Simulation summary

crystal, symmetry, case, theory, remark, E_form [eV atom⁻¹], experiment
tetragonal Hg2ZnTe3, I-4m2, -, PET-OMat-S+D3(BJ) (machine-learned potential), -, -0.17, -
rhombohedral Ti4MoN5, R-3m, -, MACE-MPA-0 (machine-learned potential), -, -1.46, -
tetragonal Au2Cu2InSn, I4mm, -, MACE-MPA-0 (machine-learned potential), -, -0.10, -
hexagonal ordered W0.75Mo0.25Se2, P-6m2, -, DFT-LDA, doubtful: it includes the strain energy of another functional's geometry, -0.62, -
hexagonal Y2SSe2, P-6m2, -, r2SCAN meta-GGA, doubtful: it includes the strain energy of another functional's geometry, -2.01, -
tetragonal RuSi2, I4/mmm, -, SCAN, doubtful: it includes the strain energy of another functional's geometry, -0.18, RuSi2 (phase not stated): formation enthalpy -16 kcal/mol (298 K)
rhombohedral ordered Ta0.25Nb0.75N, R-3m, -, DFT (PBE), doubtful: it includes the strain energy of another functional's geometry, -1.03, -
orthorhombic HfZr2NbSi4, Pmm2, -, PET-OMat-S (machine-learned potential), -, -0.48, -
C15 TaCr2, -, -, r2SCAN meta-GGA, doubtful: it includes the strain energy of another functional's geometry, 0.07, "formation enthalpy -27 kJ/mol (at 298 K, from earlier thermochemical measurements)"
tetragonal MgPb2O3, P4mm, -, rev-vdW-DF2, -, -1.62, -
orthorhombic lithium chromate, Cmcm, -, DFT-LDA, doubtful: it includes the strain energy of another functional's geometry, -2.35, Li2CrO4 (R-3): formation enthalpy -331.9 kcal/mol (298 K)
cubic Li2ZnAl, Fm-3m, -, DFT (PBEsol), -, -0.11, -
trigonal neodymium oxytelluride, P-3m1, -, r2SCAN+D3(BJ), -, -3.16, -
orthorhombic Ir5NiGe3Si3, Imm2, -, DFT-LDA, doubtful: it includes the strain energy of another functional's geometry, -0.21, -
orthorhombic NbMo2ReS8, Imm2, -, optB88-vdW, -, -1.08, -
monoclinic ordered Ga0.5Al0.5N, Cm, -, r2SCAN meta-GGA, doubtful: it includes the strain energy of another functional's geometry, -1.18, -
RhAgCu4, R-3m, -, DFT (PBEsol), -, 0.59, -
In2AlP2As, P3m1, -, DFT (PBEsol), doubtful: it includes the strain energy of another functional's geometry, -0.29, -
ordered Sn0.5Ge0.5S2, -, 2D sheet, r2SCAN meta-GGA, doubtful: it includes the strain energy of another functional's geometry, -0.35, -
monoclinic Na5Ni9O16, P2/m, -, PBE+U, -, -1.22, -
monoclinic TaNbO5, P2/m, -, DFT (PBE), doubtful: it includes the strain energy of another functional's geometry, -2.71, -
tetragonal In3P2Sb, I-4m2, -, rSCAN, -, -0.29, -
orthorhombic PbSrHfTiO6, Pmm2, -, DFT (PBEsol), -, -2.89, -
tetragonal Li2SbNbO6, P4/mmm, -, DFT (PBE), -, -1.95, -
tetragonal Cs2SnBrI5, I4mm, -, DFT (PBE), doubtful: it includes the strain energy of another functional's geometry, -1.08, -
tetragonal SrNiMnAs2, I-4m2, -, optB88-vdW, doubtful: it includes the strain energy of another functional's geometry, -0.64, -
CaCdZn6S8, P-42m, -, revPBE, doubtful: it includes the strain energy of another functional's geometry, -0.86, -
PbGeCO, P3m1, -, SevenNet-0 (machine-learned potential), -, 0.27, -
tetragonal MnSn, P4/mmm, -, r2SCAN meta-GGA, doubtful: it includes the strain energy of another functional's geometry, 0.13, -
trigonal ordered ZnS0.875Se0.125, P3m1, -, SevenNet-l3i5 (machine-learned potential), -, -0.80, -
rhombohedral Ra2SrP2O8, R-3m, -, revTPSS, doubtful: it includes the strain energy of another functional's geometry, -2.86, -
tetragonal ordered In0.8Al0.2P, I-4, -, DFT-LDA, doubtful: it includes the strain energy of another functional's geometry, -0.28, -